DFT results

DFT-PBEsol predicts that In₂PAs in I-42d, No. 122 (biaxial ε_∥ = +0.8%, (100) plane) has a lattice constant c of 12.05 Å, a density of 5.168 g/cm³, a mean distance to the nearest neighbour of 2.578 Å, a shortest distance from P to its first shell of neighbours of 2.558 Å, a longest distance from P to its first shell of neighbours of 2.559 Å and a strain normal to the (100) plane of -0.887 %. DFT-PBEsol predicts that LiAuF₆ in R-3, No. 148 (biaxial ε_∥ = +1.6%, (0001) plane) has a lattice constant c of 13.50 Å, a density of 5.104 g/cm³, a mean distance to the nearest neighbour of 1.928 Å, a shortest distance from F to its first shell of neighbours of 1.911 Å, a longest distance from F to its first shell of neighbours of 2.049 Å and a strain normal to the (0001) plane of -1.092 %. As measured, unstrained LiAuF6 (R-3) has a = 4.995, c = 13.704 Å. DFT-PBEsol predicts that Zr₃O in P6₃22, No. 182 (uniaxial strain ε = -0.5% along [11-20]) has a lattice constant c of 5.164 Å, a density of 6.910 g/cm³, a mean distance to the nearest neighbour of 2.247 Å, a shortest distance from Zr to its first shell of neighbours of 2.245 Å, a longest distance from Zr to its first shell of neighbours of 2.254 Å and a mean transverse strain of 0.173 %. When Zr3O (P6322) is measured, a = 5.617, c = 5.185 Å (powder, doped, neutron diffraction). DFT (r2SCAN) predicts that CdZnS2 in P3m1 (+2.4% biaxial strain in the (10-10) plane) has a lattice constant c of 26.95 Å, a density of 4.377 g/cm³, a mean distance to the nearest neighbour of 2.423 Å, a shortest distance from Cd to its first shell of neighbours of 2.522 Å, a longest distance from Cd to its first shell of neighbours of 2.570 Å and a strain normal to the (10-10) plane of -2.326 %. DFT-PBE gives ilmenite-type ZnGeO₃ in R-3, No. 148 (biaxial ε_∥ = -1%, (10-10) plane) a lattice constant c of 13.91 Å, a density of 6.064 g/cm³, a mean distance to the nearest neighbour of 1.919 Å, a shortest distance from Zn to its first shell of neighbours of 2.002 Å, a longest distance from Zn to its first shell of neighbours of 2.017 Å and a strain normal to the (10-10) plane of 0.807 %. In the lab, ZnGeO3 (ilmenite type, high-pressure phase, R-3) shows a = 4.957, c = 13.86 Å. DFT-PBE predicts that BaMnSb₂ in I4/mmm, No. 139 (biaxial ε_∥ = +1.2%, (001) plane) (remark: not the ground state; doubtful) has a lattice constant c of 24.23 Å, a shortest distance from Mn to its first shell of neighbours of 2.751 Å, a longest distance from Mn to its first shell of neighbours of 2.751 Å and a strain normal to the (001) plane of -1.562 %. As measured, unstrained BaMnSb2 (D023, I4/mmm) has a = 4.53, c = 24.34 Å. DFT-PBEsol predicts that RuCo₃Si₄ in R3, No. 146 (biaxial ε_∥ = +1.5%, (10-10) plane) has a lattice constant c of 7.914 Å, a density of 7.082 g/cm³, a mean distance to the nearest neighbour of 2.313 Å, a shortest distance from Ru to its first shell of neighbours of 2.361 Å, a longest distance from Ru to its first shell of neighbours of 2.830 Å and a strain normal to the (10-10) plane of -1.193 %. rev-vdW-DF2 gives h-BN in P63/mmc (+1.5% uniaxial strain along [1-100]) a lattice constant c of 6.553 Å, a density of 2.279 g/cm³, a mean distance to the nearest neighbour of 1.454 Å, a shortest distance from N to its first shell of neighbours of 1.454 Å, a longest distance from N to its first shell of neighbours of 1.466 Å and a mean transverse strain of -0.122 %. In the lab, unstrained BN (hexagonal (h-BN), P63/mmc) shows a = 2.5, c = 6.6 Å. In the lab, unstrained BN (hexagonal, P63/mmc) shows a density of 2.255 g/cm³ (specific gravity). DFT-PBE gives Hf3GeSn2 in P-6m2 (remark: doubtful) a lattice constant c of 10.40 Å. DFT-PBE gives InGaAl₂O₆ in R3, No. 146 (uniaxial strain ε = -3% along [11-20]) a lattice constant c of 13.58 Å, a density of 5.615 g/cm³, a mean distance to the nearest neighbour of 1.909 Å, a shortest distance from Ga to its first shell of neighbours of 1.940 Å, a longest distance from Ga to its first shell of neighbours of 2.121 Å and a mean transverse strain of 0.944 %. DFT (LDA) predicts that MnFePtNi in P4mm (+1.5% biaxial strain in the (100) plane) has a lattice constant c of 7.079 Å, a density of 12.50 g/cm³, a mean distance to the nearest neighbour of 2.496 Å, a shortest distance from Fe to its first shell of neighbours of 2.444 Å, a longest distance from Fe to its first shell of neighbours of 2.647 Å and a strain normal to the (100) plane of -0.839 %. DFT-PBEsol gives Mn₂Te₃ in R-3c, No. 167 (remark: doubtful) a lattice constant c of 17.21 Å, a mean distance to the nearest neighbour of 2.636 Å and a shortest distance from Te to its first shell of neighbours of 2.636 Å. PBE+D3(BJ) predicts that BeGeN2 in P-6m2 has a lattice constant c of 5.234 Å and a density of 4.331 g/cm³. DFT-PBEsol predicts that YScN₂ in P4/mmm, No. 123 (uniaxial strain ε = -3% along [100]) has a lattice constant c of 4.699 Å, a density of 5.328 g/cm³, a mean distance to the nearest neighbour of 2.318 Å, a shortest distance from N to its first shell of neighbours of 2.318 Å, a longest distance from N to its first shell of neighbours of 2.350 Å and a mean transverse strain of 0.619 %. DFT-PBEsol gives tetragonal BaO2 in I4/mmm (+0.8% biaxial strain in the (100) plane) a lattice constant c of 6.807 Å, a density of 5.793 g/cm³, a mean distance to the nearest neighbour of 1.875 Å, a shortest distance from O to its first shell of neighbours of 1.480 Å, a longest distance from O to its first shell of neighbours of 1.480 Å and a strain normal to the (100) plane of -0.614 %. Measurements on unstrained BaO2 (I4/mmm) find a = 3.811, c = 6.822 Å (diffraction). Measurements on unstrained BaO2 (tetragonal, I4/mmm) find a density of 5.43 g/cm³. DFT (LDA) predicts that PbCd4S4Se in I-4m2 (-1.5% biaxial strain in the (100) plane) has a lattice constant c of 29.78 Å, a density of 5.495 g/cm³, a mean distance to the nearest neighbour of 2.535 Å, a shortest distance from S to its first shell of neighbours of 2.495 Å, a longest distance from S to its first shell of neighbours of 2.777 Å and a strain normal to the (100) plane of 1.760 %. DFT-PBE gives Ta₄VC₅ in I4/mmm, No. 139 (uniaxial strain ε = +1% along [100]) a lattice constant c of 22.07 Å, a density of 12.67 g/cm³, a mean distance to the nearest neighbour of 2.172 Å, a shortest distance from V to its first shell of neighbours of 2.143 Å, a longest distance from V to its first shell of neighbours of 2.226 Å and a mean transverse strain of -0.237 %. DFT-PBEsol gives ZrCo3B2 in P6/mmm (+1% uniaxial strain along [11-20]) a lattice constant c of 2.977 Å, a density of 7.964 g/cm³, a mean distance to the nearest neighbour of 2.164 Å, a shortest distance from B to its first shell of neighbours of 2.038 Å, a longest distance from B to its first shell of neighbours of 2.043 Å and a mean transverse strain of -0.316 %. As measured, unstrained ZrCo3B2 (P6/mmm) has a = 4.863, c = 3.043 Å (diffraction). rev-vdW-DF2 gives PdSeS in Pca21 (+1.6% biaxial strain in the (001) plane) (remark: doubtful) a lattice constant c of 7.050 Å. DFT-PBE predicts that FeNiGe₂O₆ in R-3, No. 148 (remark: not the ground state; doubtful) has a lattice constant c of 15.27 Å. DFT-PBEsol predicts that ScAlN2 in P4/mmm (+1.2% biaxial strain in the (100) plane) has a lattice constant c of 4.367 Å, a density of 4.091 g/cm³, a mean distance to the nearest neighbour of 2.155 Å, a shortest distance from Al to its first shell of neighbours of 2.155 Å, a longest distance from Al to its first shell of neighbours of 2.183 Å and a strain normal to the (100) plane of -0.461 %. DFT-PBEsol predicts that Ni3Tl2S2 in R-3m (+1.5% biaxial strain in the (10-10) plane) has a lattice constant c of 13.91 Å, a density of 9.138 g/cm³, a mean distance to the nearest neighbour of 2.319 Å, a shortest distance from Tl to its first shell of neighbours of 2.690 Å, a longest distance from Tl to its first shell of neighbours of 2.807 Å and a strain normal to the (10-10) plane of -1.444 %. DFT-PBEsol gives LaYAl₂O₆ in R32, No. 155 (biaxial ε_∥ = -3%, (10-10) plane) a lattice constant c of 12.47 Å, a density of 6.255 g/cm³, a mean distance to the nearest neighbour of 1.960 Å and a strain normal to the (10-10) plane of 1.907 %. DFT-PBE predicts that Pt₂Si in P6₃/mmc, No. 194 (at 6 GPa) (remark: doubtful) has a lattice constant c of 6.128 Å.